Computed values

With r2SCAN, we obtain for RhPb₂ (I4/mcm) a calculated electronic band gap of 0.00 eV. As measured, it has a band gap of 0 eV (C16, a metal, no gap).
With r2SCAN+rVV10 with the gap of G0W0@r2SCAN, with independent particles, we obtain for Pb₃GeO₅ (P2₁) (gap: G0W0, wavelength: 193, period: 100, width: 30, height: 150) a film RI at 193 nm of 2.40 and an imaginary part of the film's refractive index at 193 nm of 1.37.
With isotropic Eliashberg theory in r2SCAN, we obtain for MnP-type NiSi (Pnma) a superconducting critical temperature T_c from the isotropic Eliashberg equations of 0.0 K.
With r2SCAN+rVV10, for the best-conducting or the mean polarisation, we obtain for Hf₆C₅ (C2/m) (remark: above a zero of ε1 at 0.96 eV that is too damped to count) an energy of the first plasmon for the polarisation of highest conductivity or averaged over polarisations of 21.06 eV.
Calculations on Sr₂GdCu₃O₇ (Pmmm) with r2SCAN, with a whole hole yield a full-core-hole (FCH) O 1s photoabsorption cross section at the lowest-energy peak of 0.373 Mb.
Calculations on hexagonal MnSb (101̄2) with r2SCAN yield a surface energy σ of 0.70 J m-2.
With HSE06+D3, we obtain for BiSb3Se6 (R3m) a net magnetization of 0.00 μ_B/atom.
With r2SCANh, we obtain for Sn₂Sb₂Te₄S (P3̄m1) a formation energy from the elements of -0.20 eV per atom.
Calculations on Ag₂InGaO₄ (P3̄m1) with r2SCAN yield a crystallographic density D_x of 7.23 g/cm^3, an energy above the convex hull of competing phases of 49 meV atom⁻¹ and a cohesive energy (E_coh) of 4.08 eV per atom.
With r2SCAN, we obtain for Zr6O2N (Pnnm) a rigidity modulus of 105 GPa and a Young's modulus E of 260 GPa.
With r2SCAN+rVV10, we obtain for ThAgSn₂ (I4/mmm) a calculated electronic band gap of 0.00 eV.
Calculations on Tl₃TaO₄ (P6₃) with r2SCAN yield a formation energy from the elements of -1.76 eV per atom.
Calculations on TiTaOs₂ (Fm3̄m) with r2SCAN yield an atomic volume of 15.3 A^3/atom.
Calculations on La5Se7 (C2/m) with optB86b-vdW yield a formation energy from the elements of -2.04 eV per atom.
With HSE06, we obtain for SrAg₂GeS₄ (I222) a calculated E_g^dir of 1.65 eV and a calculated band gap with SOC of 1.41 eV. In the lab, SrAg2GeS4 (tetragonal) shows a band gap of 1.73 eV.
Calculations on MgCdSn₂P₄ (I4̄) (temperature: 300, mass of: Cd, mass: 24.3) with Boltzmann equation in r2SCAN+rVV10, with Cd's mass set to 24.3 yield an average lattice thermal conductivity at 300 K (BTE, r2SCAN) with the atomic mass of one element changed of 17.94 W/m·K, a largest principal value of the r2SCAN BTE lattice thermal conductivity tensor at 300 K with the mass of one element artificially altered of 18.69 W/m·K, a smallest principal component of the lattice thermal conductivity tensor at 300 K from the Boltzmann transport equation with r²SCAN and a modified mass for one element of 17.56 W/m·K, a ratio of maximum to minimum directional lattice thermal conductivity at 300 K from the Boltzmann transport equation with r2SCAN and an altered atomic mass for one element of 1.06, a κ_lat (avg., isotopically pure, 300 K, r2SCAN-BTE, mass of one element modified) of 18.93 W/m·K and an average frequency-normalised phonon broadening at 300 K from Boltzmann transport in r2SCAN with a modified mass for one element of 0.90 %.
With r2SCAN, we obtain for beta-Ga (021) a surface energy σ of 0.47 J m-2. Experiment gives Ga (Cmce) a mean surface energy of 0.77 J/m² (293 K).
Calculations on Cu₂ZnSiSeS₃ (001) (Cm) with r2SCAN (remark: may be polar) yield a surface energy σ of 1.17 J m-2.
Calculations on Y₃Te₂ (R3̄m) with r2SCAN yield an atomic volume of 31.1 A^3/atom.
With r2SCAN, we obtain for the (110) surface of Ti4Zn2O (Fd-3m) a surface energy σ of 1.97 J m-2.
Calculations on Ca₂Cu₃Ga₆ (P6̄2m) with r2SCAN yield a calculated electronic band gap of 0.00 eV.
Calculations on Ti₂NbBi (P4₂/mmc) with PBEsol yield a calculated electronic band gap of 0.00 eV.
Calculations on Mn₂GaGe (102̄) (P2₁) with r2SCAN yield an E_vac − E_F of 4.33 eV.
With r2SCAN, we obtain for MgRhP (P-62m) an atomic volume of 14.5 A^3/atom.
Calculations on Sr₂Nb₂O₇ (010) (Cmc2₁) with r2SCAN yield a surface energy σ of 0.46 J m-2.
With PBEsol, we obtain for ScRu₃Al₂ (P3̄m1) a calculated electronic band gap of 0.00 eV.
With r2SCAN, we obtain for Pd6S (P-31c) a net magnetization of 0.00 μ_B/atom.
With strained cells' levels (r2SCAN, without spin-orbit coupling), we obtain for Cu₂MgSiTeSe₃ (Cm) a hole deformation potential of 1.3 eV.
Calculations on forsterite (Mg₂SiO₄) with r2SCAN, at 300 K with vibrations yield a r2SCAN volume at 300 K including vibrational effects of 10.47 A^3/atom. As measured, it has a volume of 10.33 Å³/atom (298 K, diffraction).
Calculations on Ba2CdSe3 (Pnma) with r2SCAN+rVV10 yield a compression modulus of 41 GPa.
With Boltzmann equation in r2SCAN, with W's mass set to 96, we obtain for WMo₂O₆ (P2₁/c) (temperature: 300, mass of: W, mass: 96.0) (remark: without scattering by electrons; metallic, and in good metals electrons carry most of the heat; the lattice part leaves out scattering by electrons, so may be too high) an average lattice thermal conductivity at 300 K (BTE, r2SCAN) with the atomic mass of one element changed of 33.68 W/m·K, a largest principal value of the r2SCAN BTE lattice thermal conductivity tensor at 300 K with the mass of one element artificially altered of 36.37 W/m·K, a smallest principal component of the lattice thermal conductivity tensor at 300 K from the Boltzmann transport equation with r²SCAN and a modified mass for one element of 31.09 W/m·K, a ratio of maximum to minimum directional lattice thermal conductivity at 300 K from the Boltzmann transport equation with r2SCAN and an altered atomic mass for one element of 1.17, a κ_lat (avg., isotopically pure, 300 K, r2SCAN-BTE, mass of one element modified) of 34.73 W/m·K and a BTE-calculated LTC along the a axis at 300 K using r2SCAN with one element assigned a different mass of 34.23 W/m·K.
Calculations on 6H hexagonal perovskite Ba₃SrTa₂O₉ with Boltzmann equation in r2SCAN yield a r2SCAN Boltzmann-equation mean phonon linewidth relative to frequency at 300 K of 11.33 %.